Computed values

| Crystal | Space group | Case | Theory | Remark | Result | experiment |
|---|---|---|---|---|---|---|
| massicot (lead(II) oxide) | - | - | HSE06+D3 | - | lattice constant a 6.046 Å; lattice constant b 5.646 Å; lattice constant c 4.703 Å; density 9.233 g/cm³; mean distance to the nearest neighbour 2.219 Å; shortest distance from Pb to its first shell of neighbours 2.219 Å | a = 5.876, b = 5.476, c = 4.743 Å (diffraction, on the paper's own axes), density 9.64 g/cm³ (massicot (orthorhombic)) |
| L10 CoPt | P4/mmm | spins parallel | DFT (PBEsol) | - | density of states within about 0.4 eV of the Fermi level 1.188 states/eV per atom; spin polarisation near the Fermi level -53.24 %; largest spin moment on one atom 1.811 μB | CoPt (P4/mmm): ordered moment 1.7 μB (for Co, on a powder) |
| C4H9NO4Se | Pc | at 1 GPa | HISS | doubtful | electron effective mass 2.24 electron masses | - |
| monoclinic Lu4GeAsSe2 | P2/m | - | DFT (PBEsol) | - | mean distance from the Lu site to its 6 nearest neighbours 2.812 Å | - |
| monoclinic ordered In0.2Ga0.2Al0.6Sb | Cm | +1.6% (001) biaxial strain | DFT (r2SCAN) | - | longest distance from In to its first shell of neighbours 2.849 Å; strain normal to the (001) plane -1.412 % | - |
| rhombohedral La3Au3Bi2AsH3 | R3 | - | TASK | - | calculated smallest direct gap 0.794 eV | - |
| Ce3ZnN | P4/mmm | on the lattice of La3ZnN | DFT (PBEsol) | - | mean distance to the nearest neighbour 2.551 Å; mean distance from the Ce site to its first shell of neighbours 2.545 Å | - |
| HfRu2Cu | P4/mmm | at 4 GPa | PBEsol+DMFT | - | largest lasting moment of a d shell in the paramagnet 0.220 μB; largest instantaneous moment of a d shell 1.516 μB; mass enhancement of the quasiparticles 1.227 | - |
| tetragonal VNi | P4/mmm | - | MACE-MPA-0 (machine-learned potential) | - | elastic constant C44 121.7 GPa; Poisson's ratio (Hill average) 0.304; longitudinal speed of sound in a polycrystal 6.282 km/s; transverse speed of sound in a polycrystal 3.331 km/s; elastic Debye temperature 483.5 K | - |
| tetragonal CsMnSb | P4/nmm | - | evGW@r²SCAN | - | calculated smallest direct gap 1.118 eV | - |
| HfMnAu6 | C2/m | - | DFT (PBEsol) | - | volume 17.0 Å³ per atom | - |
| tetragonal Ni3Pt4Cu | P4/mmm | - | DFT (PBEsol) | - | elastic constant C13 201.5 GPa; elastic constant C33 296.4 GPa; elastic constant C44 127.2 GPa; largest spin moment on one atom 0.722 μB; Poisson's ratio (Hill average) 0.327; longitudinal speed of sound in a polycrystal 4.779 km/s | - |
| monoclinic Rh2Co | C2/m | - | DFT (r2SCAN) | - | magnetic moment 1.10 μB per atom | - |
| orthorhombic Co2PtNiSi4 | Amm2 | - | PET-OMat-S (machine-learned potential) | - | formation energy -0.47 eV per atom | - |
| rhombohedral La6IrO12 | R-3 | +3% (0001) biaxial strain | DFT (r2SCAN) | - | onset of strong absorption (10 per μm) 1.739 eV; refractive index at 589 nm 2.468; refractive index at 193 nm 2.389; extinction coefficient at 193 nm 0.920 | - |
| 2H-tungsten diselenide | P63/mmc | [1-100], [11-20] shear strain component = +3.38% | GFN1-xTB (tight binding) | doubtful | electron effective mass 0.60 electron masses | - |